Computed values

| Formula | Space group | Case | experiment | Theory | Result |
|---|---|---|---|---|---|
| Sr2CrO3 | Immm | - | - | r2SCAN+U+rVV10 | E_form -2.7 eV per atom |
| H2SeO2Cl2 | No. 1 | - | - | r2SCAN+D4 | E_form -0.8 eV per atom |
| UB2O6 | No. 15 | - | - | r2SCAN+U | total magnetic moment per atom 0.0 μB per atom |
| AgCuS | Cmcm | - | density 6.26 g/cm³ (stromeyerite, from X-ray cell) | r²SCAN | theoretical density 6.14 g/cm3; energy relative to competing phases 12 meV per atom; cohesive energy per atom 3.42 eV per atom |
| Mg2H(BH4)3 | No. 155 | - | - | r²SCAN | theoretical density 0.57 g/cm3; energy relative to competing phases 14 meV per atom; cohesive energy per atom 3.15 eV per atom |
| HgTa3S6 | No. 182 | spin polarisation off | - | r²SCAN | E_form -1.0 eV per atom |
| LiMg2Mn2Te5 | C2 | - | - | r²SCAN | largest atomic magnetic moment 4.27 μ_B; magnetic polarization J 0.33 T; unsigned degree of spin polarisation at E_F 100 %; lowest energy among non-FM spin configurations, referenced to FM 42 meV per magnetic atom |
| cubic perovskite CsYbF3 | No. 221 | - | - | GGA-PBE | theoretical density 5.92 g/cm3; energy relative to competing phases -15 meV per atom; cohesive energy per atom 4.47 eV per atom; N(E_F) 0.51 per eV per atom |
| ordered RbI0.6Br0.2Cl0.2 | No. 160 | - | - | a learned potential, quasi-harmonic to first order, on a structure that the potential relaxed and DFT didn't | average linear thermal expansion coefficient at 300 K (machine-learning potential) 34.7 ppm/K; MLIP-predicted mode-averaged Gruneisen parameter at T = 300 K 1.52; α_V K_T (300 K, ML potential) 1.43 MPa/K; α_a(300 K) from a machine-learned interatomic potential 35.4 ppm/K; α_b (300 K, MLIP) 35.4 ppm/K; axial thermal expansivity (1/c)(dc/dT) at 300 K from an ML potential 33.2 ppm/K |
| Hf9Se | No. 187 | - | - | r²SCAN | total magnetic moment per atom 0.0 μB per atom |
| CeOF2 | No. 19 | - | - | r²SCAN | theoretical density 6.36 g/cm3; energy relative to competing phases 17 meV per atom; cohesive energy per atom 6.02 eV per atom |
| SrCuNpN3 | Cmcm | - | - | r²SCAN | E_form -1.0 eV per atom |
| L21 Co2TiSn | - | - | formation enthalpy -154 kJ/mol (powder, 298 K, high-temperature direct synthesis calorimetry) | r²SCAN | E_form -0.4 eV per atom |
| KIn2NbS4 | No. 121 | - | - | r²SCAN | calculated band-gap energy 2.0 eV |
| K2BaO2 | No. 137 | - | - | HSE | calculated band-gap energy 3.1 eV |
| TlBa2La2Cu2O9 | I4/mmm | - | - | r²SCAN | V/N 14 Å3/atom |
| KIr4B4 | No. 86 | - | - | r²SCAN | total magnetic moment per atom 0.0 μB per atom |
| Lu5Ni13 | No. 166 | - | - | GGA-PBE | E_form -0.4 eV per atom |
| SrGe2 | No. 62 | - | - | r²SCAN | E_form -0.6 eV per atom |
| calcite-type MgCO3 | - | - | density 3.01 g/cm³ (magnesite, from X-ray cell) | r²SCAN | theoretical density 3.04 g/cm3; energy relative to competing phases -149 meV per atom |
| MnCo2As | No. 63 | - | - | r²SCAN | total magnetic moment per atom 1.8 μB per atom |
| NiC4N4H4 | C2/m | - | - | r2SCAN+rVV10 | calculated band-gap energy 0.0 eV |
| Ti2VIr | No. 225 | - | - | GGA-PBE | theoretical density 9.35 g/cm3; energy relative to competing phases 1 meV per atom; cohesive energy per atom 6.37 eV per atom; N(E_F) 0.91 per eV per atom |
| BaPbTeO6 | No. 182 | - | - | r²SCAN | E_form -1.6 eV per atom |